Simulation summary

Calculations on SrLa2Nb2O9 [I4/mmm, no. 139] with hybrid DFT (HSE06) yield a density of 5.930 g/cm³, a mean distance to the nearest neighbour of 2.106 Å, a lattice constant a of 3.940 Å, a lattice constant c of 25.09 Å and a mean distance from the Sr site to its 12 nearest neighbours of 2.761 Å.

With PET-OMat-S+D3(BJ) (machine-learned potential), we obtain for W4S6TeSe [P1] a lowest optical phonon at the zone centre (negative if imaginary) of 104.4 cm⁻¹.

With DFT-PBEsol, we obtain for RhAu4 [Immm, no. 71] a lowest optical phonon at the zone centre (negative if imaginary) of 54.78 cm⁻¹.

With DFT (r2SCAN), we obtain for AgZnGaSe3 [Cm, no. 8] (+1.5% uniaxial strain along [010], other dimensions held) an energy relative to the unstrained cell of 1.544 meV/atom and a uniaxial stress, positive in tension of 1.336 GPa.

Calculations on C2As2F12N2Te4 [P21/c] with HSE06+D3 yield a calculated smallest direct gap of 2.209 eV.

Calculations on perovskite rubidium calcium hydride (+0.8% biaxial strain in the (001) plane) with HSE03 yield a volume of 19 Å³/atom. When unstrained RbCaH3 (Pm-3m) is measured, the volume is 18.80 Å³/atom (diffraction).

With AM05, we obtain for Y4CuZn [P4/mmm, no. 123] (on the lattice of Y4AgZn) a density of states within about 0.2 eV of the Fermi level of 1.286 states/eV per atom.

With hybrid DFT (HSE06), we obtain for Rb2LiCrI6 [P-3m1, no. 164] (-2.25% biaxial strain in the (0001) plane, other dimensions held) a largest spin moment on one atom of 3.152 μB.

Calculations on SrAcFeO4 [I4mm, no. 107] (spins up-up-down) with DFT-PBEsol yield a net moment of 0.1 μB/atom.

Calculations on zirconia (ZrO2) [Pca2_1, no. 29] with hybrid DFT (HSE06) yield a lattice constant a of 5.269 Å, a lattice constant b of 5.061 Å, a lattice constant c of 5.086 Å, a density of 6.035 g/cm³, a mean distance to the nearest neighbour of 2.066 Å and a shortest distance from Zr to its first shell of neighbours of 2.036 Å. Experiment gives ZrO2 (Pca21) a = 5.26, b = 5.068, c = 5.077 Å (diffraction, on the paper's own axes). Experiment gives ZrO2 (phase not stated) a density of 5.9 g/cm³.

With DFT (r2SCAN), we obtain for Zr3PO [R-3, no. 148] a density of states within about 0.2 eV of the Fermi level of 0.360 states/eV per atom.

Calculations on Mg6MnAs2 [P-62m, no. 189] (-0.75% uniaxial strain along [0001]) with hybrid DFT (HSE06) yield a density of states within about 0.2 eV of the Fermi level of 0.214 states/eV per atom, a spin polarisation near the Fermi level of -78.41 % and a largest spin moment on one atom of 4.232 μB.

With DFT (r2SCAN), we obtain for Sr4PdCuZn2 [P-6m2] a lattice constant a of 4.404 Å, a lattice constant c of 15.85 Å, a density of 4.062 g/cm³ and a mean distance to the nearest neighbour of 2.900 Å.

Calculations on GeP [P-3m1] with PBEsol+D3(BJ) yield a calculated band gap of 0.0 eV. Experiment gives GeP (C2/m) a band gap of 0.9 eV.

Calculations on Ta2MoAl7Co [Cm, no. 8] with DFT (r2SCAN) yield an energy of formation of -0.3 eV/atom.

Calculations on C3F5AuClN [P21/m] with r2SCAN+D3(BJ) (remark: doubtful) yield a hole mass (harmonic mean over directions) of 2.054 m_e.